Computed values

Nb3Co2Cu2 (space group I4/mmm), at 3 GPa / PBEsol / calculated band gap: 0.00 eV
C3H5N9 (space group P-1, triclinic), biaxial ε∥ = +3%, (001) plane / optB88-vdW / calculated band gap: 3.28 eV
Re2V (space group Fd-3m, cubic) / WC / formation energy: 0.23 eV per atom
As2HgSn (space group Pmm2, orthorhombic) / r²SCAN (remark: doubtful: it includes the strain energy of another functional's geometry) / energy relative to the I-42d order: 21.32 meV/atom
Bi5InTa3 (space group P6/mmm, hexagonal), same cell size and shape as InTi3Bi5 / HSE06 / calculated band gap: 0.00 eV
Cu2Gd2S5 (space group P42/m, tetragonal) / HSEsol / density of states within about 0.4 eV of the Fermi level: 0.171 states/eV per atom / spin polarisation near the Fermi level: 8.30 % / largest spin moment on one atom: 7.003 μB
La2Rh3Al (space group R-3m) / MACE-MPA-0 (machine-learned potential) / volume: 19.5 Å³ per atom
ordered TiPdGe0.5Si0.5 (space group Pmc21, orthorhombic) / r²SCAN / density: 7.509 g/cm³ / mean distance to the nearest neighbour: 2.490 Å / lattice constant a: 3.801 Å / lattice constant b: 7.476 Å / lattice constant c: 6.370 Å / mean distance from the Ti site to its 13 nearest neighbours: 2.913 Å
HfPdS6Zr (space group P1, triclinic), biaxial ε∥ = -2%, (010) plane / HSE06+D3 / calculated band gap: 1.33 eV
F2HgMn (space group C2/m, monoclinic) / PBEsol / volume: 18.7 Å³ per atom
hcp Hf (space group P63/mmc) / r²SCAN (remark: without LO-TO splitting) / highest zone-center phonon frequency: 93 cm⁻¹
HfTiPt2Cu2In2 (space group I-4) / MACE-MPA-0 (machine-learned potential) / volume: 17.5 Å³ per atom
Cd6S5Se (space group P31m, trigonal) / vdW-DF-cx / mean electron effective mass: 0.11 electron masses
F6FeK (space group R-3, rhombohedral) / HSE06 (remark: doubtful: it includes the strain energy of another functional's geometry) / formation energy: -2.09 eV per atom
ordered Cd0.375Zn0.625S0.75Te0.25 (space group P3m1, trigonal) / LDA+U / calculated band gap: 0.20 eV
TiNb2Sn (space group P42/mmc) / PBEsol / density of states within about 0.2 eV of the Fermi level: 1.573 states/eV per atom
CdH6Sr2 (space group P-3m1, trigonal), same cell size and shape as Sr2MgH6 / PBEsol / elastic Debye temperature: 424.3 K
Al4As2NP (space group P-4m2, tetragonal) / r²SCAN / formation energy: -0.67 eV per atom
Cl3F3GeSi (space group C2/m, monoclinic), under an applied pressure of 2 GPa / HSE06+D3 / calculated smallest direct gap: 6.356 eV / hole mass (harmonic mean over directions): 1.649 m_e
AgGa4Ni (space group P4/mmm, tetragonal) / r²SCAN / formation energy: -0.15 eV per atom
ZrHfCu (space group P4/nmm) / WC / calculated band gap: 0.00 eV
bismuth dioxide (space group C2/c, monoclinic), biaxial ε∥ = +2%, (001) plane / GW (G0W0 from r²SCAN) / calculated band gap: 2.19 eV [measured: unstrained BiO2 (monoclinic, C2/c): optical gap 2.0 eV (powder, UV-Vis diffuse reflectance)]
Ba2CuO7Si2 (space group P-421m, tetragonal), under an applied pressure of 6 GPa / AK13 / net magnetic moment: 0.08 μB per atom
Co2CrGaO6 (space group R3) / MACE-MPA-0 (machine-learned potential) / volume: 9.7 Å³ per atom
Ti2Cu3 (space group I4/mmm), +0.5% biaxial strain in the (001) plane / HISS (remark: doubtful: the k-mesh, or the interpolation on it, may be too coarse) / net magnetic moment: 0.39 μB per atom
TiRu3 (space group Pm-3m) / r²SCAN / density of states within about 0.2 eV of the Fermi level: 1.084 states/eV per atom / mean Fermi velocity: 4.631 10⁵ m/s / Young's modulus (Hill average): 292.5 GPa / elastic constant C11: 366.2 GPa / elastic constant C12: 218.2 GPa / elastic constant C44: 145.6 GPa
CaHPZn (space group P63mc, hexagonal) / WC / hole mass (harmonic mean over directions): 0.391 m_e
C10H8Br2Cl2N2Pd (space group P-1, triclinic) / r²SCAN+D3(BJ) / lattice constant a: 5.304 Å / lattice constant b: 7.074 Å / lattice constant c: 9.507 Å / density: 2.388 g/cm³ / mean distance to the nearest neighbour: 1.326 Å / shortest distance from H to its first shell of neighbours: 1.080 Å [measured: a = 5.465, b = 6.96, c = 9.592 Å (150 K, X-ray diffraction, on the paper's own axes)]
barium zirconate (space group R-3, rhombohedral) / HSE06 / bulk modulus: 108 GPa
oxygen (space group P42/mnm, tetragonal), under an applied pressure of 1.5 GPa / HSE06+D3 / calculated band gap: 3.53 eV
CoGa5Lu (space group P4/mmm, tetragonal) / r²SCAN / lattice constant a: 4.147 Å / lattice constant c: 6.672 Å / density: 8.431 g/cm³ / mean distance to the nearest neighbour: 2.574 Å / shortest distance from Ga to its first shell of neighbours: 2.434 Å / longest distance from Ga to its first shell of neighbours: 2.932 Å [measured: a = 4.184, c = 6.718 Å (HoCoGa5-type tetragonal, single crystal)]
MoSi4Ti3 (space group Pm, monoclinic), biaxial ε∥ = -3%, (001) plane / SevenNet-l3i5 (machine-learned potential) / volume: 14.4 Å³ per atom